DFT results

PtPdSi2 in Pmc21, neutral Pt vacancy, under -2% of biaxial strain in the (001) plane (on the ordered crystal's own axes), 32-atom cell, from the pure elements by DFT-LDA (remark: doubtful: it includes the strain energy of another functional's geometry) => formation enthalpy 2.18 eV
melilite-type La2N4O3Si3, (100) face, thickness t = 11.7 Å by WC => EA 2.17 eV
Cs2LiCoF6 in R-3m by GGA-PBEsol => magnetic moment 0.40 Bohr magnetons per atom
Ag4BrCl3 in Pm-3m by DFT-LDA => E_form -0.52 eV per atom
ordered Sn0.5Ge0.5O2 in Cmmm, (100) face, thickness t = 6.5 Å by GGA-PBEsol => surface energy γ 1.00 J/m²
Si5C3Ge2 in Cm by AM05 => density of electronic states g(E) within roughly 0.4 eV on either side of the Fermi level 0.135 states/eV per atom
HfMoAs4 in Cm, (010) surface, 6.7 Å film by GGA-PBEsol => surface energy γ 1.64 J/m²
NaLiC2 in Imm2 by HSE06@PBE => calculated maximum bandgap in the neighbourhood of the Fermi energy 4.686 eV, calculated occupied-unoccupied gap 4.686 eV
tetradymite (Bi2Te2S) in R-3m by optB88-vdW => calculated E_g (direct) 0.353 eV; vs experiment: band gap = 0.22 eV (polycrystal, from the Seebeck coefficient against temperature)
β-Cl2Mg, sheet, 2-layer by DFT-LDA => directional harmonic mean hole mass ⟨1/m_h*⟩⁻¹ 4.873 mₑ
InBP2 in R3m, (11-20) surface, 3.6 Å film by PET-MAD-S 1.6 (machine-learned potential) => surface energy γ 0.24 J/m²
silver hafnium nitride AgHf2N3 in R-3m by PET-OMAD-S (machine-learned potential) => minimum optical phonon frequency ω_min at the Γ point (imaginary modes negative) 66.80 cm^-1
Ge2PbSe4Sn in P4/mmm by MACE-MPA-0 (machine-learned potential) => volume per atom 26.0 Å³ per atom
zirconium nitride ZrN in I4/mmm, (001) biaxial strain, ε_∥ = -0.75% by DFT-LDA => density of electronic states g(E) within roughly 0.4 eV on either side of the Fermi level 0.322 states/eV per atom
CoCu intermetallic in Pmmn by GGA-PBEsol => E_form 0.12 eV per atom
ScInN2 in P3m1, (11-20) surface, 7.1 Å film by TPSS (remark: doubtful: it includes the strain energy of another functional's geometry) => surface energy γ 1.47 J/m²